## cubic CsHgCl3 (Pm-3m), +0.75% uniaxial strain along [110]
GGA-PBE results
lowest optical phonon at the zone centre (negative if imaginary): 33.80 cm⁻¹

## Mo2GaC MAX phase (P63/mmc), +0.75% biaxial strain in the (0001) plane
WC results
density of states within about 0.2 eV of the Fermi level: 0.573 states/eV per atom

## Ti2IrPtSi4 (Pm), -1.5% biaxial strain in the (100) plane
LDA results
longest distance from Ti to its first shell of neighbours: 3.038 Å
strain normal to the (100) plane: 1.424 %

## manganese(II) oxide (R-3m), -2% biaxial strain in the (0001) plane
GGA-PBE results
energy relative to the unstrained cell: 7.354 meV/atom
mean in-plane stress, positive in tension: -5.357 GPa

## K4AgAuBi2 (C2/m)
GGA-PBEsol results
calculated band gap: 0.9 eV

## ZnRuP2 (R3m)
GGA-PBEsol results
density of states within about 0.2 eV of the Fermi level: 0.701 states/eV per atom
mean Fermi velocity: 3.870 10⁵ m/s

## Pb3STe2 (I4/mmm)
PBE0 results
calculated smallest direct gap: 1.365 eV

## ordered ZrS0.5Se1.5 (P-3m1), P-3m1 order with 12% unlike pairs
PBE+D3(BJ) results
energy of formation: -1.4 eV/atom

## Y3O4Cl (P4/mmm)
MACE-MPA-0 (machine-learned potential) results
lowest optical phonon at the zone centre (negative if imaginary): -91.82 cm⁻¹

## MnCdTe2 (R3m), spins alternating (10-10) planes
GGA-PBEsol results
calculated band gap: 0.9 eV
measured: MnCdTe2 (alloy, F-43m): band gap = 2.1 eV (293 K, optical absorption edge)

## GaAl2N2P (P21)
PET-OMat-S (machine-learned potential) results
lowest optical phonon at the zone centre (negative if imaginary): 139.8 cm⁻¹

## Mg3Hg3Se2Te4 (P3m1), on the lattice of Cd3Hg3Se2Te4
GGA-PBEsol results
bulk modulus: 37 GPa